{"compound": "Ge2Sb2Te5", "space_group": "Cm", "system": "+2.4% uniaxial strain along [010]", "method": "PBEsol", "calculated band gap [eV]": 0.00, "measured": "unstrained Ge2Sb2Te5 (hexagonal): optical gap 0.5 eV (indirect, r = 2, approximate, Tauc plot)"}
{"compound": "Nd2CdCo4Ge4", "space_group": "Cmcm, #63", "method": "PBE", "volume [Å³ per atom]": 17.6}
{"compound": "Ga4Al4NP7", "space_group": "Cm", "method": "rev-vdW-DF2", "calculated band gap [eV]": 0.25}
{"compound": "ordered VW0.5Mo0.5Te4", "space_group": "Pmm2, #25", "system": "(010)-plane biaxial strain: -0.75%", "method": "rev-vdW-DF2", "lattice constant a [Å]": 3.534, "lattice constant b [Å]": 13.64, "lattice constant c [Å]": 6.130, "density [g/cm³]": 7.878, "mean distance to the nearest neighbour [Å]": 2.688, "shortest distance from Te to its first shell of neighbours [Å]": 2.673}
{"compound": "ScInN2", "space_group": "Pmmm", "method": "B3LYP", "calculated band gap [eV]": 2.71}
{"compound": "Sn2Se3Te", "space_group": "P3m1", "method": "LDA", "remark": "doubtful: it includes the strain energy of another functional's geometry", "formation energy [eV per atom]": -0.12}
{"compound": "Bi2RuFeO6", "space_group": "R3, #146", "system": "(0001)-plane biaxial strain: +1%", "method": "PET-OMat-S (machine-learned potential)", "volume [Å³ per atom]": 13.3}
{"compound": "HfGeSi2O8", "space_group": "Pm", "method": "HSE06@PBE", "calculated smallest direct gap [eV]": 3.861}
{"compound": "ScInO3", "space_group": "R32, #155", "system": "6 GPa", "method": "PBEsol", "volume [Å³ per atom]": 11.8}
{"compound": "LiC", "space_group": "Immm, #71", "system": "(001)-plane biaxial strain: -2%", "method": "PBE", "volume [Å³ per atom]": 11.4, "measured": "unstrained LiC (Immm): volume 11.99 Å³/atom (diffraction)"}
{"compound": "ordered Mg0.25Zn0.75O", "space_group": "P3m1, #156", "method": "PBEsol", "remark": "without LO-TO splitting", "highest zone-center phonon frequency [cm⁻¹]": 587}
{"compound": "ordered AlP0.75As0.25", "space_group": "Amm2, #38", "system": "+2.4% [010] uniaxial strain, lateral dimensions fixed", "method": "PBEsol", "remark": "without LO-TO splitting", "highest zone-center phonon frequency [cm⁻¹]": 416}
{"compound": "HfMoO5", "space_group": "I4mm, #107", "method": "r2SCAN+rVV10", "remark": "doubtful: it includes the strain energy of another functional's geometry", "formation energy [eV per atom]": -2.67}
{"compound": "MnNiP2S6", "space_group": "C2, #5", "method": "vdW-DF-cx", "formation energy [eV per atom]": -0.43}
{"compound": "wurtzite BN", "method": "rSCAN", "remark": "doubtful: it includes the strain energy of another functional's geometry", "energy relative to the P63/mmc structure [meV/atom]": 69.57}
{"compound": "In3Al3P2As4", "space_group": "Cm", "method": "PET-OMat-S (machine-learned potential)", "remark": "without LO-TO splitting", "highest zone-center phonon frequency [cm⁻¹]": 368}
{"compound": "La3V5SiO14", "space_group": "P1, #1", "method": "PBE+U", "lattice constant a [Å]": 5.266, "lattice constant b [Å]": 8.238, "lattice constant c [Å]": 8.265}
{"compound": "La2ScRuO6", "space_group": "Fm-3m, #225", "method": "revPBE", "net magnetic moment [μB per atom]": 0.10}
{"compound": "InGa3P4", "space_group": "R3m", "system": "+2.4% biaxial strain in the (11-20) plane, other dimensions held", "method": "PBE", "mean electron effective mass [electron masses]": 0.07}
{"compound": "Cd5ZnP2BiAs", "space_group": "Amm2, #38", "system": "(001)-plane biaxial strain: +3%", "method": "MACE-MPA-0 (machine-learned potential)", "volume [Å³ per atom]": 28.4}
{"compound": "RuWO5", "space_group": "Amm2, #38", "method": "CHGNet 0.3.0 (machine-learned potential)", "bulk modulus [GPa]": 170}
{"compound": "BiSb", "space_group": "R3m, #160", "system": "uniaxial [0001] strain of +1.5%", "method": "LDA", "mean transverse strain [%]": -0.368}
{"compound": "ordered Cd0.25Mg0.75S0.75Se0.25", "space_group": "P3m1, #156", "method": "PET-MAD-S 1.6+D3(BJ) (machine-learned potential)", "shear modulus (Hill average) [GPa]": 18.63, "Young's modulus (Hill average) [GPa]": 50.44, "elastic constant C11 [GPa]": 83.74, "elastic constant C12 [GPa]": 48.61, "elastic constant C13 [GPa]": 40.04, "elastic constant C33 [GPa]": 92.51}
{"compound": "Si6CSn5", "space_group": "Cm", "method": "PET-OMat-S (machine-learned potential)", "remark": "without LO-TO splitting", "highest zone-center phonon frequency [cm⁻¹]": 775}
{"compound": "Ni", "space_group": "Fm-3m, #225", "system": "(111) biaxial strain, ε_∥ = +1.5%, ε_⊥ = 0", "method": "MACE-MPA-0 (machine-learned potential)", "energy relative to the unstrained cell [meV/atom]": 7.547, "mean in-plane stress, positive in tension [GPa]": 7.065}
{"compound": "RuAl", "space_group": "Pm-3m", "system": "on the lattice of NiAl", "method": "PBEsol", "density of states within about 0.2 eV of the Fermi level [states/eV per atom]": 0.661, "shear modulus (Hill average) [GPa]": 163.5, "Young's modulus (Hill average) [GPa]": 425.2, "elastic constant C11 [GPa]": 520.4, "elastic constant C12 [GPa]": 271.2, "elastic constant C44 [GPa]": 196.2, "measured": "unstrained RuAl (Pm-3m): shear modulus 106 GPa (polycrystal, experimental column of Table 8), Young's modulus 267 GPa"}
{"compound": "PtNiGe2", "space_group": "Pmn21", "system": "+5.4% shear strain between [010] and [001]", "method": "PBE", "density of states within about 0.2 eV of the Fermi level [states/eV per atom]": 0.304}
{"compound": "AgCrO2", "space_group": "C2/m, #12", "system": "(010)-plane biaxial strain: -0.75%", "method": "LDA", "largest spin moment on one atom [μB]": 2.812}
{"compound": "In2B2N3As", "space_group": "Pmm2, #25", "method": "rVV10", "lowest optical phonon at the zone centre (negative if imaginary) [cm⁻¹]": -539.2}
{"compound": "ordered Hf0.25Ti0.75O2", "space_group": "P2/m, #10", "method": "CHGNet 0.3.0 (machine-learned potential)", "volume [Å³ per atom]": 11.2}
{"compound": "YAl3O6", "space_group": "C2/m, #12", "system": "(001)-plane biaxial strain: -3.6%", "method": "PBE", "hole mass (harmonic mean over directions) [m_e]": 1.186, "energy relative to the unstrained cell [meV/atom]": 33.19, "mean in-plane stress, positive in tension [GPa]": -12.87}
{"compound": "MnFeCo3Ni3", "space_group": "R-3m, #166", "system": "(0001) biaxial strain, ε_∥ = +1.5%, ε_⊥ = 0", "method": "PBEsol", "net magnetic moment [μB per atom]": 1.45}